Calculated properties

We ran HSE on the (110) M-YTaO4 surface [C2/c] (14.2 Å thin film) and found that its calculated lowest direct band-gap energy E_dir is 5.229 eV. In the lab, bulk YTaO4 (C2/c) shows a band gap of 5.0 eV (transmittance).